First-principles data

## cubic Ti4Co7Ge6 (Im-3m)
LDA results
remark: doubtful
mean density of states in a window of roughly ±0.4 eV centred on EF: 0.635 states/eV per atom

## 2H-vanadium(IV) sulfide, two-dimensional (2D) nanosheet, 4 ML
LDA results
mean density of states in a window of roughly ±0.2 eV centred on EF: 0.896 states/eV per atom
near-EF spin polarization: -11.26 %
maximum spin magnetic moment on a single atom: 0.358 μB

## tetragonal CaZrO3 (calcium zirconium trioxide) (I4/mcm)
r²SCAN results
remark: doubtful
directionally averaged hole effective mass (harmonic mean): 0.855 m_0

## cubic K3SbS4 (potassium tetrathioantimonate) (I-43m)
PET-OMAD-S (machine-learned potential) results
V/N: 28 Å^3/atom
measured: K3SbS4 (Cmc21): volume 29.12 Å³/atom (diffraction)

## face-centered cubic metallic silver, (001) slab, thickness t = 10.1 Å
PET-MAD-S 1.6 (machine-learned potential) results
surface formation energy: 1.0 J/m^2
measured: Ag (Fm-3m): mean surface energy 1.1 J/m² (at the melting point)

## Mn2O3 (Ia-3), neutral Cu interstitial, 40-atom cell
GGA-PBEsol results
total spin moment per cell: 65 μB
maximum spin magnetic moment on a single atom: 3.285 μB

## monoclinic ordered Zn0.75Cd0.25Se0.5S0.5 (Pm)
PET-OMat-S (machine-learned potential) results
formation energy: -0.7 eV per atom

## orthorhombic ordered InSe0.5S0.5 (Pmn21), (100) slab, thickness t = 6.0 Å
PBEsol+D3 results
conduction band minimum below the vacuum level: 4.6 eV

## orthorhombic Al2O3 (aluminium oxide) (Pbcn), neutral Al monovacancy, 40-atom supercell
GGA-PBE results
total spin moment per cell: 3 μB
maximum spin magnetic moment on a single atom: 0.398 μB

## monoclinic In6Se5S (Cm), two-dimensional (2D) nanosheet, 1L
PBE+D3 results
remark: doubtful: it includes the strain energy of another functional's geometry
formation energy: -0.5 eV per atom

## monoclinic ordered Sc0.6In0.4N (C2/m), Ti at the In position, site fraction 1/6
GGA-PBE results
cell length a: 10.64 angstrom
cell length b: 3.241 angstrom
lattice constant c: 7.919 angstrom
mean dopant–neighbour distance over the 6 closest atoms: 2.199 angstrom
relative change in mean atomic volume: -1.901 %

## tetragonal Hf2N2O (I4/mmm), neutral Hf monovacancy, 25 atoms per supercell, pure elements as reference
GGA-PBE results
remark: doubtful: it includes the strain energy of another functional's geometry
E_form: 13.4 eV

## rhombohedral TiCrC2 (R-3m), (11-20) slab, thickness t = 4.4 Å
r²SCAN+rVV10 results
remark: doubtful: it includes the strain energy of another functional's geometry
surface formation energy: 3.4 J/m^2

## Zn4SSeTe2 (P3m1), neutral Te vacancy (site 2 of 2), 32-atom cell, from the pure elements
GGA-PBE results
E_form: 2.6 eV

## rhombohedral SbBr3 (antimony(III) bromide) (R-3), two-dimensional (2D) nanosheet, 4 ML
r²SCAN+D3(BJ) results
mean nearest-neighbour distance: 2.615 angstrom
thickness d from the bottommost to the topmost atom: 22.42 angstrom
mean interlayer distance: 6.381 angstrom

## cubic Hf4C3N (Pm-3m), Ta at the Hf position (next to 6 C), site fraction 1/16
GGA-PBE results
mean density of states in a window of roughly ±0.4 eV centred on EF: 0.198 states/eV per atom

## orthorhombic zinc silicon nitride, (010) slab, thickness t = 6.2 Å
MACE-MPA-0 (machine-learned potential) results
surface formation energy: 2.0 J/m^2

## rhombohedral ordered Ba0.5Ca0.5F2 (R-3m), (11-20) slab, thickness t = 4.1 Å
optB88-vdW results
remark: doubtful: it includes the strain energy of another functional's geometry
surface formation energy: 0.5 J/m^2

## monoclinic PbSiSn2 (Cm)
PET-OMat-S (machine-learned potential) results
formation energy: 0.2 eV per atom

## Sn3Si5 (R3m), neutral Si vacancy (site 2 of 5), 32-atom cell, Si-rich
RPBE results
remark: doubtful: it includes the strain energy of another functional's geometry
E_form: 1.4 eV

## HfO2 (P42/nmc), (100) surface, 3.6 Å film
PET-OMAD-S+D3(BJ) (machine-learned potential) results
surface formation energy: 1.4 J/m^2

## LiNbO3 (lithium metaniobate), (10-11) surface slab, ~9 Å thick, outermost O replaced by Se
HSE06@PBE results
conduction band minimum below the vacuum level: 3.8 eV

## rhombohedral YBiI6 (R3)
GLLB-SC results
directionally averaged hole effective mass (harmonic mean): 2.496 m_0

## rhombohedral ordered Mg0.5Zn0.5Te (R3m), (11-20) slab, thickness t = 4.4 Å
PBEsol+D3 results
remark: doubtful: it includes the strain energy of another functional's geometry
surface formation energy: 0.5 J/m^2